Simulation summary

We ran HSE06 on rhombohedral MgMnIr2 [R-3m, #166] and found that its volume per atom is 14.3 Å3/atom.

We ran PBEsol on monoclinic CaN6 [P2_1/m, #11] and found that its volume per atom is 12.8 Å3/atom.

We ran r²SCAN on tetragonal HfNiSiAs [P4/nmm, #129] and found that its volume per atom is 15.2 Å3/atom.

When rhombohedral Sr2TaZrO6 [R-3, #148] is calculated with MACE-MPA-0 (machine-learned potential), the volume per atom is 13.9 Å3/atom.

When hexagonal Ga2GeN [P6_3/mmc, #194] (pressure: 12 GPa) is calculated with PBEsol, the volume per atom is 12.6 Å3/atom.

When cubic Ti6NiPt [Pm-3, #200] is calculated with r²SCAN, the volume per atom is 15.4 Å3/atom.

When hexagonal ditungsten trinitride (W2N3) [P6_3/mmc, #194] (pressure: 3 GPa) is calculated with HSE06+D3(BJ), the volume per atom is 10.4 Å3/atom.

When L10 NiFe [P4/mmm] is calculated with LDA, the volume per atom is 10.3 Å3/atom. Measurements on NiFe (P4/mmm) find a volume of 11.49 Å³/atom (diffraction).

When orthorhombic Hf2TiVO8 [Pmm2, #25] (uniaxial strain ε = -1.6% along [010]) is calculated with PBEsol, the volume per atom is 12.3 Å3/atom.

We ran AM05 on cubic SbTe [Fm-3m, #225] and found that its volume per atom is 30.9 Å3/atom.

We ran r²SCAN on cubic AgInVF6 [F-43m, #216] and found that its volume per atom is 17.1 Å3/atom.

When monoclinic ordered AgInS0.5Te1.5 [C2, #5] (pressure: 1.5 GPa) is calculated with MACE-MPA-0 (machine-learned potential), the volume per atom is 31.3 Å3/atom.

When monoclinic Nb3W2 [C2/m, #12] is calculated with r²SCAN, the volume per atom is 17.0 Å3/atom.

We ran r²SCAN on Pd [Fm-3m] and found that its volume per atom is 15.1 Å3/atom. In the lab, it shows a volume of 14.75 Å³/atom (diffraction).

We ran MACE-MPA-0 (machine-learned potential) on orthorhombic ordered Cd0.25Hg0.75S0.25Te0.75 [Amm2, #38] (biaxially strained by -1% in the (001) plane) and found that its volume per atom is 34.0 Å3/atom.

We ran HSE06 on rhombohedral ZnAl4Sb4S [R3m, #160] and found that its volume per atom is 27.7 Å3/atom.

We ran r2SCAN+D3(BJ) on monoclinic mercury(I) sulfate (Hg2SO4) [P2/c, #13] and found that its volume per atom is 16.6 Å3/atom. As measured, Hg2SO4 (P2/c) has a volume of 16.61 Å³/atom (diffraction).

When tetragonal YPd5Al4 [P4/mmm, #123] is calculated with r²SCAN, the volume per atom is 15.5 Å3/atom.

When trigonal AlIn5P6 [P31m, #157] is calculated with PET-MAD-S 1.6 (machine-learned potential), the volume per atom is 24.8 Å3/atom.

When CH4N2O [Pnma] is calculated with rVV10, the volume per atom is 8.1 Å3/atom.

When hexagonal Ti2Se [P6_3/mmc, #194] is calculated with PBEsol, the volume per atom is 16.9 Å3/atom. In the lab, Ti2Se (Pnnm) shows a volume of 16.46 Å³/atom (diffraction).

We ran PET-OMAD-S (machine-learned potential) on hexagonal MgZrTe2 [P6_3/mmc, #194] and found that its volume per atom is 24.4 Å3/atom.

We ran PBEsol on tetragonal ordered Zn0.5Cd0.5SiAs2 [I-4, #82] and found that its volume per atom is 22.6 Å3/atom.

We ran SevenNet-0 (machine-learned potential) on orthorhombic ordered W0.5Mo0.5IrCo2 [Amm2, #38] and found that its volume per atom is 12.8 Å3/atom.

When monoclinic Sr2LuInTe4 [P2/m, #10] (pressure: 3 GPa) is calculated with PET-MAD-S 1.6 (machine-learned potential), the volume per atom is 32.0 Å3/atom.

We ran r²SCAN on rhombohedral indium(III) fluoride (InF3) [R-3c, #167] (biaxially strained by -1% in the (0001) plane) (remark: doubtful: the pseudopotential, basis or grid may have caused an error) and found that its volume per atom is 14.4 Å3/atom. In the lab, unstrained InF3 (R-3c) shows a volume of 15.19 Å³/atom (diffraction).

We ran HSE06 on Sc2GaSb [Cmcm] (-3.6% uniaxial strain along [001]) and found that its volume per atom is 22.4 Å3/atom.

When triclinic C4H6N4O3Se2 [P-1, #2] (pressure: 2 GPa) is calculated with CHGNet 0.3.0+D3(BJ) (machine-learned potential), the volume per atom is 9.7 Å3/atom.

When rhombohedral Ga7P2Bi2Sb3 [R3m, #160] (pressure: 6 GPa) is calculated with PBEsol, the volume per atom is 24.5 Å3/atom.

When Ba2CaAs2 [Ibam] is calculated with PBEsol, the volume per atom is 34.8 Å3/atom.

We ran LDA on cubic xenon (Xe) [Im-3m, #229] and found that its volume per atom is 50.4 Å3/atom.

We ran MACE-MPA-0 (machine-learned potential) on tetragonal ordered Cs0.5K1.5S [I-42d, #122] and found that its volume per atom is 38.0 Å3/atom.